{"compound": "Au2In3Sb2", "space_group": "Fmm2", "system": "at 6 GPa", "method": "N12", "density of states within about 0.2 eV of the Fermi energy [states/eV per atom]": 0.393}
{"compound": "K3SF", "space_group": "Pm-3m", "method": "SCAN", "conduction-band effective mass [m_0]": 0.35}
{"compound": "W4Se5Te3", "space_group": "P3m1", "system": "-1% (0001) biaxial strain", "method": "r2SCAN+D3(BJ)", "elastic strain energy [meV atom⁻¹]": 3.006, "average in-plane stress (tensile positive) [GPa]": -2.146}
{"compound": "Fe5Co2Pd", "space_group": "R3m", "method": "HSE06 hybrid DFT", "formation energy [eV/atom]": -0.18}
{"compound": "Cs4Ca2Cl4IBr3", "space_group": "Amm2", "system": "+0.5% [010] uniaxial strain", "method": "LAK", "calculated lowest direct bandgap [eV]": 4.782}
{"compound": "C9H3Cl2NO2S", "space_group": "C2/c", "method": "HSE06+D3", "volume [Å3/atom]": 13.5, "experimental value": "volume = 13.11 Å³/atom (120 K, diffraction)"}
{"compound": "Ni4Cu5Sn3", "space_group": "P3m1", "system": "+1% (11-20) biaxial strain", "method": "r2SCAN meta-GGA", "cell parameter a [Å]": 4.244, "c [Å]": 10.44, "mass density [g cm⁻³]": 9.359, "mean nearest-neighbor separation [Å]": 2.557, "shortest bond length from Cu to its first coordination sphere [Å]": 2.538, "largest Cu–ligand distance in the first coordination shell [Å]": 3.000}
{"compound": "SbB2NAs2", "space_group": "Imm2", "method": "HSE06 hybrid DFT", "calculated bandgap [eV]": 0.00}
{"compound": "Li3BiTe4", "space_group": "I4/mmm", "method": "r2SCAN meta-GGA", "formation energy [eV/atom]": -0.56}
{"compound": "AgAu4AlSn2", "space_group": "Pmm2", "method": "DFT (PBEsol)", "calculated bandgap [eV]": 0.00}
{"compound": "Cr6GaGe", "space_group": "Pm-3", "system": "+1.2% biaxial strain in the (001) plane", "method": "MACE-MPA-0 (machine-learned potential)", "volume [Å3/atom]": 12.3}
{"compound": "Na2PuCl6", "space_group": "C2/m", "method": "LDA+U+SOC", "maximum atom-resolved spin moment [μB]": 3.734, "largest orbital moment magnitude on any atom [μB]": 3.941}
{"compound": "MnFeCo2Pd4", "space_group": "Pmm2", "method": "r2SCAN meta-GGA", "density of states within about 0.2 eV of the Fermi energy [states/eV per atom]": 0.593, "degree of spin polarisation around EF [%]": -54.59, "maximum atom-resolved spin moment [μB]": 4.001}
{"compound": "Y3Cu4Al2", "space_group": "C2/m", "method": "r2SCAN meta-GGA", "volume [Å3/atom]": 19.0}
{"compound": "Ag7Ni3", "space_group": "C2/m", "method": "PET-OMat-S (machine-learned potential)", "lowest optical phonon frequency at Γ (imaginary shown as negative) [1/cm]": 43.22}
{"compound": "TaPt3Se8", "space_group": "C2/m", "system": "+0.8% [001] uniaxial strain", "method": "rMS-RPBEl", "density of states within about 0.4 eV of the Fermi energy [states/eV per atom]": 0.276}
{"compound": "Ba2SiGeTe6", "space_group": "P-1", "system": "P-1 ordering, 0% unlike pairs", "method": "DFT (PBEsol)", "volume [Å3/atom]": 35.0}
{"compound": "Ti2Te3", "space_group": "R-3", "system": "-3% (10-10) biaxial strain", "method": "DFT (PBEsol)", "density of states within about 0.2 eV of the Fermi energy [states/eV per atom]": 0.638, "elastic strain energy [meV atom⁻¹]": 17.73, "average in-plane stress (tensile positive) [GPa]": -4.175}
{"compound": "Pd3SeS5", "space_group": "R3", "method": "r2SCAN+D3(BJ)", "calculated bandgap [eV]": 0.00}
{"compound": "Zr2Se3", "space_group": "R-3", "method": "PET-MAD-S 1.6 (machine-learned potential)", "formation energy [eV/atom]": -1.60}
{"compound": "PdCo2Ni2Si10", "space_group": "R3m", "system": "at 3 GPa", "method": "MGGAC", "density of states within about 0.4 eV of the Fermi energy [states/eV per atom]": 0.185}
{"compound": "Pt5Ni3", "space_group": "Cmmm", "method": "MACE-MPA-0 (machine-learned potential)", "formation energy [eV/atom]": -0.07}
{"compound": "CoCuAs", "space_group": "F-43m", "method": "r2SCAN+rVV10", "remark": "doubtful: it includes the strain energy of another functional's geometry", "formation energy [eV/atom]": 0.12}
{"compound": "PN2Cl5", "space_group": "P1", "system": "at 1.5 GPa", "method": "rev-vdW-DF2", "remark": "doubtful", "conduction-band effective mass [m_0]": 3.44}